First-principles data

Crystal; Symmetry; Case; Functional; V/N [Å3/atom]; experimental value
AlGa2P3; P3m1; -; GGA-PBEsol; 20.2; -
ordered GaTe0.75S0.25; Cmmm; -; GGA-PBE; 27.3; -
Zn2HfSiO6; R3; -; GGA-PBEsol; 10.1; -
C40 tantalum digermanide; -; biaxially strained by -1.5% in the (10-10) plane; GGA-PBE; 16.0; unstrained TaGe2 (P6222): volume 15.79 Å³/atom (diffraction)
indium phosphide; -; [110] axis strained uniaxially by -2.25%; GFN1-xTB (tight binding); 26.4; unstrained InP (F-43m): volume 25.03 Å³/atom (diffraction)
simple cubic selenium; -; under an applied pressure of 4 GPa; CHGNet 0.3.0 (machine-learned potential); 21.2; Se (P21/c) at ambient pressure: volume 29.25 Å³/atom (150 K, diffraction)
SbNi6AsO12; F-43m; -; PBE+U; 10.8; -
K6MnTe4; P6_3mc; spin-unpolarized; GGA-PBEsol; 37.3; K6MnTe4 (P63mc): volume 39.30 Å³/atom (diffraction)
Fe2Pt3Ni3; P-4m2; -1% biaxial strain in the (001) plane; EAM (force field); 12.1; -
In2Al4PAs5; Cm; -; MACE-MPA-0 (machine-learned potential); 24.8; -
Mg2ZnO3; P-3m1; [0001] axis strained uniaxially by +1%; DFT-LDA; 9.3; -
ordered Mg0.25Zn0.75O; P3m1; biaxially strained by -3% in the (0001) plane; GGA-PBE; 11.9; -